Calculations on Sr2AgGe2 (C2/m) with GGA-PBEsol yield a Debye temperature from elastic wave velocities of 255.9 K.
With HSE, we obtain for a neutral Sn_In center in Rh6In3B2Sn2 (P-62m) (calculated in a cell of 26 atoms) a mean density of states in a window of roughly ±0.4 eV centred on E_F of 0.250 states/eV per atom.
Calculations on the (100) surface of Ti6C2N (P42/mnm) (9.9 Å slab) with r²SCAN yield a calculated E_gap of 0.00 eV.
Calculations on Sb substituting for Bi in Bi6TeO12 (R-3) (1 in 12) with DD-r2SCANH yield a calculated width of the largest electronic gap close to E_F of 4.273 eV and a calculated highest occupied to lowest unoccupied eigenvalue gap of 4.273 eV.
With optB88-vdW, we obtain for an As_Ge center (next to 2 Ge and 2 Si) in SiGe (R3) (substituted fraction x = 1/16) (remark: doubtful: it includes the strain energy of another functional's geometry) an energy of substitution of 0.16 eV.
With vdW-DF-cx, we obtain for Zr2Pt2TeS2Se5 (Pm) (remark: doubtful: it includes the strain energy of another functional's geometry) an E_mix (ref. Zr2Pt2S3Se5 and Zr2Pt2Te3Se5, both Pm) of 50.91 meV atom⁻¹.
With HSE, we obtain for the (001) surface of wolframite-type gallium tantalate (5.0 Å slab) a calculated E_gap of 4.60 eV. In experiments on bulk GaTaO4 (P2/c), the band gap is 4.61 eV (powder, diffuse reflectance).
Calculations on a Pd_Rh center in MnRh2S4 (I41/amd) (substituted fraction x = 1/8) with BEEF-vdW (remark: doubtful) yield a net spin magnetization integrated over the cell of 0.000 μ_B and a largest single-site spin moment (m_max) of 4.003 μ_B.